Q: What does HSE06 give for a 2D sheet of InS (bilayer, 0° twist, S atop S)?
A: The calculated bandgap is 2.5 eV.

Q: What does GW (G0W0 from PBEsol) give for cubic Cs2CdPbF6 (Fm-3m, #225) (superlattice with 1/1 periodicity)?
A: The calculated bandgap is 6.0 eV.

Task: estimate the r2SCAN result for double perovskite Ba2MnWO6.
Answer: calculated bandgap 0.8 eV

In experiments on Cs2SnCl6 (Fm-3m), the band gap is 3.9 eV (vacancy-ordered double perovskite).
Q: What does HSE06@PBE give for vacancy-ordered double perovskite Cs2SnCl6 (Fm-3m)?
A: The calculated bandgap is 4.0 eV.

Q: What does PBE give for NbW2CrAsP (Pm) (2 + 2 superlattice)?
A: The calculated bandgap is 0.0 eV.

Task: estimate the rev-vdW-DF2 result for trigonal ordered Sn0.5Ge0.5S0.75SeTe0.25 (P3m1, #156) (superlattice with 2/2 periodicity).
Answer: calculated bandgap 0.0 eV

Q: What does HSE03 give for monoclinic LaYH2O4 (Pm, #6) (superlattice with 1/1 periodicity)?
A: The calculated bandgap is 5.2 eV.

Task: estimate the PBE0@PBE result for cubic MgTlH3 (Pm-3m, #221).
Answer: calculated bandgap 2.0 eV

In the lab, ZnSe (F-43m) shows a band gap of 2.6 eV (300 K).
Task: estimate the AM05 result for 4H-ZnSe (P63mc).
Answer: calculated bandgap 1.4 eV

Task: estimate the GW (G0W0 from PBE) result for tetragonal GeSi2 (I4_1/amd, #141).
Answer: calculated bandgap 1.0 eV

Q: What does AM05 give for orthorhombic CsSnClI2 (Pmmm, #47)?
A: The calculated bandgap is 1.7 eV.

Task: estimate the LDA result for AlBN2 (P3m1).
Answer: calculated bandgap 4.1 eV

Task: estimate the GLLB-SC result for a 2D sheet of CdBr2 (bilayer, 180° twist, Br above subsurface Br).
Answer: calculated bandgap 5.2 eV

Task: estimate the HSE06 result for a 2D sheet of GeSc2Se2Te2 (two monolayers in the same orientation, selenium above tellurium) (remark: doubtful: the step to a band edge, which was taken from another method's bands, may not hold here).
Answer: calculated bandgap 0.0 eV

Task: estimate the HSE06 result for a 2D sheet of PtSe2 (bilayer, 180° twist, Se above subsurface Se).
Answer: calculated bandgap 1.0 eV

When CuNbO3 (monoclinic, C2/m) is measured, the band gap is 2.0 eV.
Q: What does LDA give for rhombohedral CuNbO3 (R-3c, #167)?
A: The calculated bandgap is 0.4 eV.

Q: What does LDA give for monoclinic PdBrCl (P2/c, #13) (superlattice with 2/2 periodicity)?
A: The calculated bandgap is 0.4 eV.

Task: estimate the PBE+D3(BJ) result for monoclinic PtPdTe2Se2 (Pm, #6).
Answer: calculated bandgap 0.0 eV

Q: What does HSE06 give for ZnCdHg4S2Te4 (P3m1) (1 + 1 superlattice)?
A: The calculated bandgap is 0.0 eV.

Task: estimate the LDA result for rhombohedral ordered NaTa0.5Nb0.5O3 (R3, #146).
Answer: calculated bandgap 2.8 eV

Task: estimate the optB88-vdW result for a 2D sheet of HfSeTe (bilayer, 180° twist, Te on top of Hf).
Answer: calculated bandgap 0.0 eV

In the lab, W0.5Mo0.5SeS (alloy, P63/mmc) shows an optical gap of 1.74 eV (nanostructure, UV-Vis absorbance).
Q: What does GFN1-xTB (tight binding) give for trigonal ordered W0.5Mo0.5SeS (P3m1, #156) (superlattice with 4/4 periodicity)?
A: The calculated bandgap is 0.5 eV.

Q: What does PBEsol give for a 2D sheet of SnSiCS (180°-twisted bilayer, Sn-on-Sn stacking) (remark: doubtful: the gap is so narrow that the bands may be crossed or inverted)?
A: The calculated bandgap is 0.1 eV.

Q: What does HSE06 give for a sheet of CoI2 (two layers, parallel, I over I)?
A: The calculated bandgap is 0.0 eV.

Q: What does PBE give for Al2GaSb3 (I-4m2)?
A: The calculated bandgap is 0.6 eV.

Task: estimate the LDA result for orthorhombic ordered In0.5Ga0.5Sb0.75P0.25 (Cmm2, #35) (superlattice with 1/1 periodicity).
Answer: calculated bandgap 0.0 eV

Q: What does LDA give for a sheet of InSe (two layers, parallel, Se over Se)?
A: The calculated bandgap is 1.0 eV.

Q: What does HSE06@PBE give for a 2D sheet of MoTe2 (2L, θ = 180°, Te-over-hollow registry)?
A: The calculated bandgap is 1.5 eV.

Task: estimate the PBEsol result for trigonal ordered Al0.5Ga0.5Sb (P3m1, #156).
Answer: calculated bandgap 0.2 eV

Q: What does optB88-vdW give for tetragonal LaPd2Ga2 (P4/nmm, #129)?
A: The calculated bandgap is 0.0 eV.

Q: What does B3PW91 give for Al2Ga2SbAs3 (P3m1) (2 + 2 superlattice)?
A: The calculated bandgap is 0.9 eV.

Experimentally, YTaO4 (P2/c) has an optical gap of 5.1 eV (at an unstated temperature, from absorption and luminescence, on a powder).
Q: What does WC give for M'-type YTaO4?
A: The calculated bandgap is 4.0 eV.